DFT results

orthorhombic W2Ta (Fmmm, orthorhombic) by GGA-PBEsol (remark: without LO-TO splitting) → highest Γ-point phonon frequency 194 1/cm
rhombohedral titanium monoaluminide (R-3m, rhombohedral) by GGA-PBE → near-Fermi-level density of states (DOS, window half-width ≈ 0.2 eV) 1.127 states/eV per atom, average vF 2.854 10⁵ m/s
orthorhombic Sn2SbNbO6 (Amm2, orthorhombic) by LDA+U → me* 0.41 m_e
hexagonal Ni3Mn3SbP2 (P-6, hexagonal), +2.4% biaxial (0001) strain at constant perpendicular cell length by GGA-PBE → average nearest-neighbor distance ⟨dNN⟩ 2.392 angstrom, d_min(Sb–first shell) 2.487 angstrom, first-shell Sb bond distance (max.) 2.799 angstrom
trigonal AlGa3In2P6 (P3m1, trigonal) by SevenNet-l3i5 (machine-learned potential) (remark: without LO-TO splitting) → highest Γ-point phonon frequency 394 1/cm
orthorhombic ordered Ta0.5Nb0.5N (Imm2, orthorhombic) by LDA → E_form -1.55 eV per atom
orthorhombic ordered TiSi0.5Ge0.5 (Pmmm, orthorhombic), ε_biax = +1.5% in the (001) plane by GGA-PBEsol → first-shell Si bond distance (max.) 2.864 angstrom, strain component in the direction normal to (001) -1.940 %
triclinic As5P3O12 (P1, triclinic) by HSE06@PBE → calculated band-gap energy 4.20 eV
monoclinic Ti2ZrHfO8 (Pm, monoclinic), uniaxially strained by -2% along [001] by GLLB-SC → calculated band-gap energy 5.91 eV
tetragonal strontium titanium trioxide, uniaxially strained by -1% along [001] by HSE06+D3(BJ)-ATM → calculated min. direct gap 3.461 eV [observed: unstrained SrTiO3 (perovskite, I4/mcm): band gap = 3.26 eV (single crystal, 3 K, optical absorption)]
GaAlN2 (P3m1) by GGA-PBE → static k value 9.8
trigonal Ga5YN6 (P-3m1, trigonal) by revTPSS (remark: doubtful) → mh* (harmonic average over directions) 1.004 m_e